DFT results

rock-salt strontium sulfide, on the r2SCAN+rVV10 structure
functional: r2SCAN+rVV10 with independent particles and HSE06's gap, at 589 nm
refr. index: 2.15
refractive index anisotropy (Δn): 0.000
expt.: refractive index 2.107 (B1, at 589 nm)

Br₆TeTl₂ (space group P4/mnc)
functional: HSE06+D3
remark: D3 may have made this false
cell parameter a: 7.313 Å
unit-cell edge length c: 10.881 Å
expt.: a = 7.468, c = 10.682 Å (diffraction)

pyrite-type ruthenium disulfide (space group Pa3̄)
functional: PBE0
atomic volume: 15 A^3/atom
expt.: volume 14.72 Å³/atom (diffraction)

Ba3Cr2O8 (space group R-3m)
functional: RPBE
cell parameter a: 5.907 Å
unit-cell edge length c: 21.762 Å
expt.: a = 5.757, c = 21.388 Å (diffraction)

Ruddlesden-Popper strontium orthotitanate
functional: r2SCAN meta-GGA
cell parameter a: 3.892 Å
expt.: a = 3.88, c = 12.6 Å (K2NiF4 type, X-ray diffraction)

3R-zirconium dichloride
functional: r2SCAN meta-GGA
cell parameter a: 3.404 Å
unit-cell edge length c: 20.192 Å
expt.: a = 3.382, c = 19.378 Å (3-layer polytype, single crystal, single-crystal X-ray diffraction)

BaCrO4 (space group Pnma)
functional: DFT-LDA
cell parameter a: 8.942 Å
unit-cell parameter b: 5.332 Å
unit-cell edge length c: 7.169 Å
expt.: a = 9.103, b = 5.526, c = 7.337 Å (diffraction, on the paper's own axes)

rock-salt lithium iodide
functional: HSEsol
atomic volume: 26 A^3/atom
expt.: volume 27.00 Å³/atom (diffraction)